* Ag3CaSi2 (space group P6/mmm): PET-OMat-S (machine-learned potential) volume 19.8 Å³ per atom
* InAl3PAs3 (space group Pmm2), -1% uniaxial strain along [010]: PET-MAD-S 1.6 (machine-learned potential) volume 23.4 Å³ per atom
* Os2MnV2 (space group I4mm): PBEsol volume 12.8 Å³ per atom
* CaMgPd2Ga2 (space group P-3m1): PBEsol volume 18.6 Å³ per atom
* D0a Ni3Ta: PBEsol volume 11.9 Å³ per atom [experimental value: volume 12.34 Å³/atom (diffraction)]
* Hg2Cd3S5 (space group R3m), uniaxial strain ∥ [0001]: -1%: Stillinger-Weber (force field) volume 24.8 Å³ per atom
* Hg3AuPt2 (space group P4/mmm), at 3 GPa: LDA volume 17.1 Å³ per atom
* PtTeCl2 (space group P-1): r2SCAN+rVV10 volume 24.5 Å³ per atom
* Zn2Si (space group Fm-3m), +2% biaxial strain in the (001) plane: LDA volume 16.0 Å³ per atom
* Mo2WS5Se (space group P3m1): r2SCAN+D3(BJ) volume 18.3 Å³ per atom
* NbMo4Si (space group Amm2): r2SCAN volume 15.4 Å³ per atom
* Bi2GeO5 (space group Cmc21), ε_biax = -0.75% in the (100) plane: PBEsol volume 14.3 Å³ per atom [experimental value: unstrained Bi2GeO5 (Cmc21): volume 14.46 Å³/atom (diffraction)]
* Mg5ZnO6 (space group P-4m2): PBEsol+D3(BJ) volume 14.5 Å³ per atom
* V2Cs2TeSSe4 (space group P1): HISS volume 32.4 Å³ per atom
* SrRh3Ga2 (space group P6/mmm): r2SCAN volume 17.7 Å³ per atom
* L12 Cu3Pt, at 3 GPa: r2SCAN volume 12.3 Å³ per atom
* TeP2O6F2 (space group P-3): SevenNet-l3i5+D3(BJ) (machine-learned potential) volume 14.4 Å³ per atom
* IrGe (space group P213): PBEsol volume 14.4 Å³ per atom [experimental value: IrGe (Pnma): volume 15.37 Å³/atom (diffraction)]
* CdMgSe2 (space group P-4m2): vdW-DF-C09 volume 27.6 Å³ per atom
* ScFr3F6 (space group I4/m): BEEF-vdW volume 25.2 Å³ per atom
* Al2Ag2La (space group I4/mmm): PET-MAD-S 1.6 (machine-learned potential) (remark: doubtful: it relaxed to a cell whose proportions differ from the given one's by over 8%) volume 21.2 Å³ per atom
* BeMg3N2O (space group P4/mmm): HSE06 volume 10.2 Å³ per atom
* Ag3LiY2Ba2 (space group I4mm), uniaxial strain ∥ [001]: -1%: r2SCAN volume 28.8 Å³ per atom
* MgCd5S4Te2 (space group P3m1): HISS volume 27.6 Å³ per atom